First-principles data

With LDA, we obtain for TiP-type ZrAs in P63/mmc an average volume per atom of 19.6 Å³/atom. Experiment gives ZrAs (P63/mmc) a volume of 20.16 Å³/atom (diffraction).
With PBE, we obtain for intermetallic Mo₂Ga₅ in P4/mbm (+3.6% shear strain between [100] and [001]) a mean nearest-neighbour distance of 2.693 Å, a min. Mo–1NN distance of 2.670 Å and a maximum first-shell bond length around molybdenum of 2.843 Å.
Calculations on PbHfO3 in P4mm with PBE yield a calculated band-gap energy of 2.24 eV. Measurements on PbHfO3 (perovskite, Pbam) find a band gap of 3.4 eV (optical measurement).
With MACE-MPA-0 (machine-learned potential), we obtain for TiTa3O8 in P2/m a G_VRH of 75.63 GPa and a modulus of elasticity (Hill average) of 203.2 GPa.
With MACE-MPA-0 (machine-learned potential), we obtain for KLaHfTiO6 in Pmm2 (+2.4% biaxial strain in the (100) plane, other dimensions held) an E_strain of 12.73 meV/atom and an average in-plane normal stress (+ tensile, − compressive) of 5.768 GPa.
With MACE-MPA-0 (machine-learned potential), we obtain for hexagonal yttrium disilicide a lowest zone-centre optic mode frequency (negative when imaginary) of 111.1 cm⁻¹.
Calculations on a two-dimensional crystal of arsenic triselenide (+1.2% uniaxial strain along a shortest lattice vector) with HSE06+D3(BJ) yield an electron affinity of 4.27 eV.
Calculations on Hf₃ZrN₂ (hafnium zirconium nitride) in Imma with LDA (remark: doubtful: it includes the strain energy of another functional's geometry) yield a heat of formation of -1.66 eV atom⁻¹.
With PBE, we obtain for Hg₂CdTe₃ (mercury cadmium telluride) in Imm2 a calculated band-gap energy of 0.00 eV.
Calculations on dhcp aluminum (+1% biaxial strain in the (0001) plane) with PBEsol yield a near-Fermi-level density of states (DOS, window half-width ≈ 0.2 eV) of 0.405 states/eV per atom, a mean Fermi velocity ⟨vF⟩ of 12.97 10⁵ m/s, an E_strain of 1.619 meV/atom and an average in-plane normal stress (+ tensile, − compressive) of 1.565 GPa.
With PBE+D3(BJ), we obtain for copper aluminum diselenide in R3̄m an ε(0) of 10.7. In experiments on CuAlSe2 (I-42d), the static permittivity is 8.28 (in the basal plane, polarised infrared reflectivity).
Calculations on LiCa₃MgB₃N₆ in R3̄m with r²SCAN yield an average volume per atom of 12.0 Å³/atom.
With PBE0, we obtain for Co₂GeSi in P2₁ (+1.5% uniaxial strain along [100]) (remark: doubtful: the step to a band edge, which was taken from another method's bands, may not hold here) a calculated band-gap energy of 0.69 eV.
Calculations on a sheet of In6TeSSe4 (+0.8% uniaxial strain in its plane, at right angles to a shortest lattice vector) with PBEsol (remark: doubtful) yield an electron affinity of 4.25 eV.
Calculations on MnNi2Si in Fm-3m with LDA yield a near-Fermi-level density of states (DOS, window half-width ≈ 0.2 eV) of 0.710 states/eV per atom, a mean Fermi velocity ⟨vF⟩ of 3.740 10⁵ m/s, a spin polarization P close to the Fermi level of -28.87 % and a largest local magnetic moment (spin contribution) of 2.973 μB.
With PBEsol, we obtain for intermetallic VMnZn₆ in P4/mmm (-1.6% biaxial strain in the (001) plane) (remark: doubtful) a lattice strain Δd/d0 of the (001) planes of 1.596 %.
Calculations on intermetallic W₂Ag in Fmmm with PBE+SOC yield a near-Fermi-level density of states (DOS, window half-width ≈ 0.2 eV) of 0.682 states/eV per atom and a mean Fermi velocity ⟨vF⟩ of 4.734 10⁵ m/s.
Calculations on In₄S₅Se in C2 (-0.5% uniaxial strain along [100]) with LDA yield an E_strain of 0.131 meV/atom and a tension-positive uniaxial stress of -0.384 GPa.
With PBE+D3(BJ), we obtain for WSSe in P-6m2 (+4.5% biaxial strain in the (0001) plane) an average volume per atom of 20.0 Å³/atom.
With PBE, we obtain for Cs₄BiTaF₁₂ (cesium bismuth tantalum fluoride) in P3̄m1 (-3% uniaxial strain along [1-100], other dimensions held) an E_strain of 2.591 meV/atom and a tension-positive uniaxial stress of -0.772 GPa.
Calculations on Mo₂SSe₃ in Imm2 (+2% biaxial strain in the (010) plane, other dimensions held) with GFN1-xTB (tight binding) (remark: doubtful: it relaxed to a cell whose proportions differ from the given one's by over 8%) yield a calculated minimum direct band gap of 0.797 eV.
With WC, we obtain for intermetallic LuAuSn in P6₃mc (at 1.5 GPa) an average volume per atom of 21.9 Å³/atom. When LuAuSn (F-43m) at ambient pressure is measured, the volume is 23.58 Å³/atom (diffraction).
Calculations on tetragonal hafnium oxide (at 8 GPa) with optB88-vdW yield a calculated band-gap energy of 4.68 eV. When HfO2 (monoclinic, P21/c) at ambient pressure is measured, the band gap is 5.8 eV.
With RPBE, we obtain for WAl2 in Fm-3m a calculated band-gap energy of 0.00 eV.